Computed values

Calculations on Zr2InC MAX phase (P63/mmc, #194) (biaxially strained by -1% in the (0001) plane) with PET-MAD-S 1.6 (machine-learned potential) yield an energy relative to the unstrained cell of 3.050 meV/atom and a mean in-plane stress, positive in tension of -2.635 GPa. Calculations on ordered Sn0.5Ge0.5 (I-4m2, #119) with PBE+D3(BJ) yield a density of states within about 0.2 eV of the Fermi level of 0.418 states/eV per atom and a mean Fermi velocity of 12.91 10⁵ m/s. Calculations on copper (Fm-3m, #225) (uniaxial [111] strain of +1%) with GFN1-xTB (tight binding) yield a volume of 14.0 Å³/atom. Experimentally, unstrained Cu (Fm-3m) has a volume of 11.81 Å³/atom (diffraction). Calculations on Li2BiCl5 (I4/m) with AM05 yield a volume of 25.4 Å³/atom.